Calculated properties

Task: estimate the PET-MAD-S 1.6 (machine-learned potential) result for ScIn2N3 [P3m1, trigonal] (under biaxial strain of +1% in the (0001) plane).
Answer: strain energy 2.547 meV atom⁻¹ and mean biaxial stress (tension positive) 2.640 GPa

Task: estimate the LDA result for CuAgHgSnSe4 [I-4].
Answer: cell volume per atom 25.0 Å³/atom

Task: estimate the PBEsol result for LiSrP [P4/nmm] (remark: without LO-TO splitting).
Answer: highest optical phonon frequency at Γ 414 cm⁻¹

Experiment gives HfS2 (CdI2-type layered hexagonal, P-3m1) at ambient pressure a band gap of 2.01 eV (single crystal, 300 K, optical absorption).
Q: What does DD-r²SCANH give for hafnium disulfide (HfS2) [R-3m, rhombohedral] (at 1.5 GPa)?
A: The theoretical band-gap energy is 1.71 eV.

Q: What does HSE06 give for MgLi2SnSe3Te [Cm, monoclinic]?
A: The theoretical band-gap energy is 2.09 eV.

Task: estimate the HSE06 result for ordered Y2Mg0.5Zn0.5 [P4/mmm, tetragonal].
Answer: compression modulus 47 GPa

Task: estimate the PET-OMat-S (machine-learned potential) result for Mg6Al2N [Fm-3m, cubic].
Answer: G_VRH 33.78 GPa, aggregate Young's modulus Y (VRH) 84.02 GPa, C11 89.49 GPa, C12 37.24 GPa, C44 40.11 GPa and Poisson's ratio (Hill) 0.244

Q: What does WC give for Hf3Fe2Ni [P4/mmm, tetragonal] (+3% [100] uniaxial strain)?
A: The cell volume per atom is 15.2 Å³/atom.

As measured, unstrained Ti2N (P42/mnm) has a volume of 12.37 Å³/atom (diffraction).
Task: estimate the HSE06 result for anti-rutile dititanium nitride (under biaxial strain of -1% in the (110) plane).
Answer: cell volume per atom 11.9 Å³/atom

Q: What does r²SCAN+D4 give for KNaTe [P-62m, hexagonal]?
A: The effective mass of electrons is 0.24 m_0.

Q: What does HSE06 give for InGa3P2As2 [P3m1] (at 2 GPa)?
A: The theoretical E_g^dir is 1.441 eV.

Task: estimate the MACE-MPA-0 (machine-learned potential) result for CaAg2 [Imma] (+3% biaxial strain in the (010) plane, other dimensions held) (remark: without LO-TO splitting).
Answer: highest optical phonon frequency at Γ 163 cm⁻¹